{"formula": "chalcopyrite-type NaPN₂", "xc": "hybrid DFT (HSE06)", "calculated min. direct gap [eV]": 6.32}
{"formula": "Mg₂CdS₃", "sg": "Cmc2₁", "case": "(100) surface plane", "xc": "DFT (r2SCAN)", "E_surf [J/m^2]": 0.6}
{"formula": "K₂HoMoO₄(PO₄)", "sg": "Ibca", "xc": "DFT (r2SCAN)", "remark": "4f moments left out", "magnetization M [μB/atom]": 0.0}
{"formula": "Y6MgFe2", "sg": "Immm", "case": "(010) surface", "xc": "DFT (r2SCAN)", "work function Φ [eV]": 2.9}
{"formula": "Ti₅Ge₂Si₂", "sg": "Cmce", "case": "(401) surface plane", "xc": "DFT (r2SCAN)", "work function Φ [eV]": 4.4}
{"formula": "AgBO2", "sg": "Cc", "case": "pH: 7", "xc": "a Pourbaix diagram (r²SCAN, with tabulated energies of ions and oxides)", "energy above the Pourbaix hull at pH = 7 and E = 1.23 V [eV/atom]": 0.23, "atomic fraction lost to dissolution or gas evolution at pH 7 and 1.23 V (excluding O and H) [%]": 100, "Pilling–Bedworth ratio for the O-containing solids formed at pH 7 and 1.23 V": 0.0}
{"formula": "Ag2MoO4", "sg": "Fd-3m", "xc": "hybrid DFT (HSE06)", "calculated min. direct gap [eV]": 3.59, "calculated band gap including spin-orbit coupling [eV]": 3.50, "lab value": "optical gap 3.38 eV (the highest of five samples, the lowest being 3.30 eV, at an unstated temperature, by diffuse reflectance, on a powder)"}
{"formula": "Pm3Au5", "sg": "P-62m", "case": "(11-21) surface", "xc": "the study of adsorption in HSE06+D4 (starting from r²SCAN's structures)", "H adsorption energy (HSE06+D4) [eV]": -0.57, "E_ads of CO (HSE06+D4) [eV]": -1.84, "difference in adsorption energies (H minus CO) at the HSE06-D4 level [eV]": 1.27}
{"formula": "LaCu₃Se₃", "sg": "P3̄1m", "xc": "an optimally tuned hybrid (PBE-based)", "optimally tuned short-range exact-exchange fraction [%]": 24.7, "spread of the Wannier function used for tuning [Å²]": 2.90}
{"formula": "potassium amidozincate", "sg": "P2₁/c", "xc": "DFT (r2SCAN)", "magnetization M [μB/atom]": 0.0}
{"formula": "Cu₄MnSe₄", "sg": "I4̄2m", "xc": "hybrid DFT (HSE06)", "calculated energy gap [eV]": 0.0}
{"formula": "KMgAs", "sg": "P4/nmm", "case": "atoms: as cut", "xc": "G₀W₀@r²SCAN", "calculated G0W0 band gap [eV]": 2.53}